crystal, symmetry, system, functional, result, measured
Sc₄CaSrO₈, "F4̄3m, #216", -, HSE06, lattice parameter a 9.154 Å; mass density 3.771 g/cc; ⟨dNN⟩ 2.149 Å; shortest center-to-vertex distance in the Sr coordination polyhedron 2.302 Å; maximum distance from Sr to its first-shell neighbors 2.302 Å, -
SnGeSi₂O₈, "Cmm2, #35", -, PBEsol, lattice parameter a 6.139 Å; unit-cell edge length b 6.275 Å; c lattice constant 5.773 Å; mass density 5.607 g/cc; ⟨dNN⟩ 1.819 Å, -
ZnBe₃Se₄, "P4̄3m, #215", -, HSE06, lattice parameter a 5.290 Å; mass density 4.580 g/cc; ⟨dNN⟩ 2.273 Å; shortest center-to-vertex distance in the Se coordination polyhedron 2.254 Å; maximum distance from Se to its first-shell neighbors 2.407 Å, -
W2IrNi, Pmm2, +3% uniaxial strain along [100], r2SCAN, lattice parameter a 2.809 Å; unit-cell edge length b 4.321 Å; c lattice constant 4.711 Å; mass density 17.96 g/cc; ⟨dNN⟩ 2.672 Å; shortest center-to-vertex distance in the W coordination polyhedron 2.662 Å, -
BiBa₄SbO₈, "Cmmm, #65", -, r2SCAN, lattice parameter a 6.032 Å; unit-cell edge length b 13.49 Å; c lattice constant 6.089 Å; mass density 6.756 g/cc; ⟨dNN⟩ 2.235 Å, -
NiSrF₆, "R3̄m, #166", -1.5% biaxial strain in the (11-20) plane, r2SCAN, lattice parameter a 7.051 Å; c lattice constant 6.526 Å; mass density 4.549 g/cc; ⟨dNN⟩ 1.876 Å; shortest center-to-vertex distance in the Ni coordination polyhedron 1.770 Å; maximum distance from Ni to its first-shell neighbors 1.771 Å, "unstrained NiSrF6 (R-3m): a = 7.074, c = 6.656 Å (diffraction)"
Sn₂ZrS₂Se₄, "P3̄m1, #164", -, r2SCAN+rVV10, lattice parameter a 3.759 Å; c lattice constant 18.33 Å; mass density 5.245 g/cc; ⟨dNN⟩ 2.651 Å, -
Ga₂InB₂As₅, "R3m, #160", at 1.5 GPa, r2SCAN, lattice parameter a 3.796 Å; c lattice constant 47.54 Å; mass density 5.462 g/cc; ⟨dNN⟩ 2.241 Å; shortest center-to-vertex distance in the In coordination polyhedron 2.507 Å; maximum distance from In to its first-shell neighbors 2.579 Å, -